According to r2SCAN, cobalt palladium nitride (CoPdN3) in R3c has a density of states within about 0.2 eV of the Fermi energy of 0.490 states/eV per atom.
At the MACE-MPA-0+D3(BJ) (machine-learned potential) level, Sn4TeS7 in P3m1 (+1.5% biaxial strain in the (0001) plane) (remark: without LO-TO splitting) shows a maximum zone-center phonon frequency (no LO-TO splitting) of 299 cm^-1.
At the r2SCAN level, titanium oxide (Ti6O) in P-31c (-2% biaxial strain in the (0001) plane) shows a density of states within about 0.4 eV of the Fermi energy of 0.724 states/eV per atom, an E(ε) − E(0) of 12.37 meV atom⁻¹ and a ⟨σ_∥⟩ (tension positive) of -6.441 GPa.
According to HSE06, rubidium copper cobalt telluride (RbCuCoTe2) in I-4m2 has a net magnetization of 0.60 μB per atom.
According to rVV10, C8H14O4 in P1 (at 0.5 GPa) has a cell parameter a of 5.536 angstrom, a unit-cell parameter b of 6.024 angstrom, a c of 6.485 angstrom, a density of 1.421 g/cm3, an average nearest-neighbour interatomic distance of 1.104 angstrom and a shortest bond length from C to its first coordination sphere of 1.097 angstrom.
According to HISS, PdCo3SiGe3 in Cm (-0.8% biaxial strain in the (100) plane) has a theoretical energy gap of 0.00 eV.
According to r2SCAN+D3(BJ), C18H22Al2O4Se2 in P-1 (at 4 GPa) has a cell volume per atom of 8.8 Å^3/atom. In the lab, C18H22Al2O4Se2 (P-1) at ambient pressure shows a volume of 11.39 Å³/atom (163 K, diffraction).
According to r2SCAN, ZnGeP2 in Pmn21 has a median energy of optical excitations of 3.936 eV and a total-energy difference E − E(ordered I-42d) of 68.00 meV atom⁻¹.
According to r2SCAN, ordered Si0.5Ge0.5 in P-6m2 (+0.75% biaxial strain in the (10-10) plane) (remark: without LO-TO splitting) has a maximum zone-center phonon frequency (no LO-TO splitting) of 460 cm^-1. In experiments on Si0.5Ge0.5 (diamond-type random alloy, Fd-3m), the highest zone-centre phonon is 490 cm⁻¹ (film, 300 K, Raman scattering).
At the PET-OMAD-S (machine-learned potential) level, Ba3In2Ge4 in C2/m shows a B_0 of 40 GPa.
According to HSE06, wurtzite CdSe in P63mc (+2.4% uniaxial strain along [1-100]) has a theoretical direct band gap of 1.469 eV, a hole conductivity effective mass (directional harmonic mean) of 0.318 m₀, an E(ε) − E(0) of 2.390 meV atom⁻¹ and a uniaxial stress (tension positive) of 1.126 GPa. As measured, unstrained CdSe (P63mc) has a hole mass of 0.6 m_e. As measured, unstrained CdSe (hexagonal, P63mc) has a band gap of 1.75 eV.
According to HSE06, ordered Sc0.25Al0.75N in R3m (-2.25% biaxial strain in the (11-20) plane) has a theoretical direct band gap of 4.428 eV, an E(ε) − E(0) of 14.79 meV atom⁻¹ and a ⟨σ_∥⟩ (tension positive) of -9.131 GPa.
At the HSE06 level, Mg2TiPN4 in Fmm2 shows a net magnetization of 0.00 μB per atom.
According to PET-OMat-S (machine-learned potential), tin selenide (Sn2Se3) in R-3m (remark: doubtful: it includes the strain energy of another functional's geometry) has an E_f of -0.35 eV atom⁻¹.
At the r2SCAN level, molybdenum copper oxide (MoCuO4) in Cmmm shows a net magnetization of 0.16 μB per atom.
According to r2SCAN+D3(BJ), HfTiVTe6 in P3m1 (+0.8% biaxial strain in the (0001) plane) has a (0001) out-of-plane strain of -0.682 %.
According to HISS, niobium carbide (NbC) in F-43m has a theoretical energy gap of 0.00 eV. Experiment gives NbC (phase not stated) a band gap of 0 eV (a metal, no gap).
According to vdW-DF2, Ta2ReS2Se4 in P3m1 has an E_f of -0.58 eV atom⁻¹.
According to r2SCAN+rVV10, tin platinum selenide (SnPt2Se6) in C2/m (+1% uniaxial strain along [010]) has a theoretical energy gap of 0.60 eV.
At the HISS level, intermetallic Co4Pd3Ni3 in P3m1 (+2% uniaxial strain along [11-20], other dimensions held) shows a density of states within about 0.2 eV of the Fermi energy of 0.249 states/eV per atom, a spin polarization near the Fermi level of -16.40 % and a largest local spin magnetic moment μ_spin of 2.424 μB.
According to r2SCAN, β-Ga2Se3 (+2% uniaxial strain along [001]) has a d_max from Se to its first coordination shell of 2.480 angstrom and an avg. transverse strain ε_T of -0.459 %.
According to r2SCAN, AuRhO2 in R-3m (+1.8% shear strain between [1-100] and [0001]) (remark: doubtful) has a theoretical direct band gap of 1.448 eV.
At the mTASK level, tin selenide (SnSe) in I4/m shows a theoretical direct band gap of 2.500 eV. Experimentally, SnSe (orthorhombic (GeS-type, Pnma)) has a smallest direct gap of 1.07 eV (single crystal, 20 K, photoreflectance).
At the AM05 level, Sr3Sc2O5Te in P4/mmm shows a cell volume per atom of 17.2 Å^3/atom.